Calculated properties

PBE run on Sr2Ca2Sb2O [Imm2], neutral Sr vacancy (10-fold site), 35-atom cell, from the pure elements (remark: doubtful: it includes the strain energy of another functional's geometry) finished: E_form = 3.93 eV
PBEsol run on RbAu4In2(101) [No. 140], 9.1 Å film finished: E_surf = 0.66 J m⁻²
PET-OMat-S (machine-learned potential) run on SnPbSi3CGe4 [No. 8] finished: average volume per atom = 22.1 Å3/atom
PBEsol run on BAlPSb [R3m] finished: average volume per atom = 19.3 Å3/atom
r2SCAN+SOC run on Pt4GeSi [C2/m], (100) surface, 13.3 Å film (remark: doubtful: it includes the strain energy of another functional's geometry) finished: E_surf = 1.28 J m⁻²
optB88-vdW run on infinite-layer CaCuO2, neutral v_Cu, 32-atom cell, from the pure elements (remark: doubtful: it includes the strain energy of another functional's geometry) finished: E_form = 1.15 eV
PBE+D3(BJ) run on W2SSe3 [Pmc21], sheet, 1 layer finished: mh* (harmonic average over directions) = 0.452 m₀
PBE+D3(BJ) run on rhombohedral diantimony triselenide, sheet, 2 layers finished: ionization potential (IP) = 5.17 eV; vs observed: Sb2Se3 (orthorhombic, Pbnm setting, Pnma): ionisation energy 5.13 eV ((100) face, XPS valence band edge and secondary electron cut-off)
HSE06@PBE run on Sr2ZrHfO6 [No. 87] finished: computed band gap = 5.79 eV
rev-vdW-DF2 run on ordered Ga0.75Al0.25As(11-20) [No. 156], 10.0 Å film finished: ionization potential (IP) = 5.34 eV
SevenNet-l3i5 (machine-learned potential) run on NaLiSe(110) [No. 216], 4.6 Å film (remark: doubtful: the cells may differ in a second way, such as a distortion that only some of them made, so their differences needn't come from the stated change) finished: E_surf = 0.28 J m⁻²
PW91 run on FeCoNi2(110) [No. 47], 4.0 Å film (remark: doubtful: it includes the strain energy of another functional's geometry) finished: E_surf = 2.29 J m⁻²
PBEsol run on ordered Ta0.5Nb0.5N [No. 44] (remark: doubtful) finished: average DOS within approximately ±0.2 eV of the Fermi level = 0.071 states/eV per atom
PBE run on MgPb(100) [No. 51], 16.0 Å film (remark: doubtful: the k-mesh, or the interpolation on it, may be too coarse) finished: average DOS within approximately ±0.2 eV of the Fermi level = 0.425 states/eV per atom
PET-OMat-S (machine-learned potential) run on RbMnTe2 [I-4m2], (100) surface, 6.5 Å film finished: E_surf = 0.32 J m⁻²
PBE run on Na6S5O [No. 143], Sr_Na (9-fold site), 1 in 18 (remark: doubtful: it includes the strain energy of another functional's geometry) finished: ΔE_sub = -1.76 eV
PBE run on rutile VO2 [P42/mnm], (001) surface, 4.3 Å film finished: E_surf = 1.41 J m⁻²
PBE run on ReRu(10-10) [No. 164], 4.8 Å film finished: mean NN distance = 2.618 Å, vertical distance between the film's topmost and bottommost nuclei = 2.911 Å, closest atom–atom distance = 2.599 Å
r2SCAN run on Al8N2As4SbP [No. 42] finished: average volume per atom = 19.2 Å3/atom
revTPSS run on InBPAs [P3m1] finished: average DOS within approximately ±0.4 eV of the Fermi level = 0.089 states/eV per atom
HSE06 run on ordered PbS0.8Se0.2(100) [No. 139], 4.2 Å film finished: computed smallest direct gap = 2.512 eV
PBE run on wurtzite cadmium monosulfide(10-10), 14.5 Å film finished: mean NN distance = 2.523 Å, vertical distance between the film's topmost and bottommost nuclei = 12.54 Å, closest atom–atom distance = 2.436 Å
HSE06 run on CdCl2-type CoCl2 [R-3m], sheet, 4 layers finished: magnetization M = 1.00 μB/atom
PBE run on ordered Cd0.5Zn0.5S(11-20) [No. 156], 5.9 Å film finished: ionization potential (IP) = 6.14 eV
LDA run on GeAs5Te9 [No. 1], close pair (remark: doubtful: it includes the strain energy of another functional's geometry) finished: defect pairing energy (negative when pairing is favourable) = -0.056 eV
PBE+D3(BJ) run on ordered W0.5Mo0.5S2 [No. 59] finished: lattice constant a = 3.152 Å, b-axis length = 12.10 Å, c-axis lattice parameter = 5.459 Å, mass density = 6.510 g cm⁻³, mean NN distance = 2.402 Å, mean W–neighbor distance (6 nearest neighbors) = 2.403 Å
PET-OMat-S (machine-learned potential) run on ordered Ge0.625Si0.375 [No. 8], neutral Si_Ge (site 4 of 10), 32-atom cell, Ge-rich finished: E_form = -0.05 eV
r2SCAN run on Ge3Si3P4As2, Sn_As (next to 2 Ge and 1 Si) in a sheet, 1 in 6 (remark: doubtful) finished: electron work function = 5.39 eV
LDA run on TiTaWN3 [No. 156], neutral v_N (next to 3 Ta and 3 W), 24-atom cell, from the pure elements (remark: doubtful: it includes the strain energy of another functional's geometry) finished: E_form = 4.45 eV
HSE06 run on 2H-WSSe [P63mc], sheet, 2 layers (remark: doubtful) finished: ionization potential (IP) = 6.10 eV
LDA run on YCoO3 (yttrium orthocobaltite) [No. 167] finished: average volume per atom = 9.7 Å3/atom
PET-OMat-S (machine-learned potential) run on MgCd2Zn3O6 [No. 156], Al_Cd (site 2 of 2), 1 in 6 finished: ΔE_sub = -4.58 eV